DFT results

When tetragonal ordered Al0.5In0.5 (P4/mmm) is calculated with PBEsol, the D_calc is 5.562 g/cc, the mean nearest-neighbour distance is 3.066 angstrom, the average distance from Al to its 12 nearest neighbors is 3.109 angstrom and the average distance from In to its 12 nearest neighbors is 3.109 angstrom.
When L12 LuAl3 (Pm-3m) is calculated with PBEsol, the D_calc is 5.964 g/cc, the mean nearest-neighbour distance is 2.931 angstrom, the a is 4.146 angstrom and the avg. NN distance at the Lu site (12 neighbors) is 2.931 angstrom. Measurements on LuAl3 (Pm-3m) find a = 4.19 Å.
When A15 IrNb3 is calculated with PBEsol, the D_calc is 11.73 g/cc, the mean nearest-neighbour distance is 2.630 angstrom, the a is 5.109 angstrom and the avg. NN distance at the Ir site (12 neighbors) is 2.856 angstrom. As measured, IrNb3 (Pm-3n) has a density of 11.52 g/cm³ and a = 5.131 Å (A15, 298 K).
We ran PBEsol on tetragonal AgCa (P4/mmm) and found that its D_calc is 5.104 g/cc, its mean nearest-neighbour distance is 3.150 angstrom, its average distance from Ca to its 12 nearest neighbors is 3.312 angstrom and its average distance from Ag to its 12 nearest neighbors is 3.312 angstrom.
We ran PBEsol on tetragonal BInSb2 (P-4m2) and found that its D_calc is 6.032 g/cc, its mean nearest-neighbour distance is 2.465 angstrom, its a is 4.057 angstrom, its c-axis lattice parameter is 6.173 angstrom and its avg. NN distance at the B site (4 neighbors) is 2.368 angstrom.
We ran PBEsol on ZnTe (F-43m) (-1.5% biaxial strain in the (001) plane) and found that its D_calc is 5.822 g/cc, its mean nearest-neighbour distance is 2.615 angstrom, its minimum distance from Te to its nearest neighbors is 2.615 angstrom, its maximum distance from Te to its first-shell neighbors is 2.615 angstrom and its out-of-plane strain normal to (001) is 1.738 %. Experimentally, unstrained ZnTe (sphalerite type, F-43m) has a density of 5.641 g/cm³ (298 K, X-ray diffraction).
We ran PBEsol on rhombohedral sodium lanthanum oxide (R-3m) and found that its D_calc is 5.065 g/cc, its mean nearest-neighbour distance is 2.472 angstrom, its a is 3.645 angstrom, its c-axis lattice parameter is 16.57 angstrom and its avg. NN distance at the Na site (6 neighbors) is 2.622 angstrom.
When rocksalt yttrium monoselenide (Fm-3m) (+1% biaxial strain parallel to (001)) is calculated with PBEsol, the D_calc is 5.945 g/cc, the mean nearest-neighbour distance is 2.840 angstrom, the minimum distance from Se to its nearest neighbors is 2.840 angstrom, the maximum distance from Se to its first-shell neighbors is 2.873 angstrom and the out-of-plane strain normal to (001) is -0.153 %.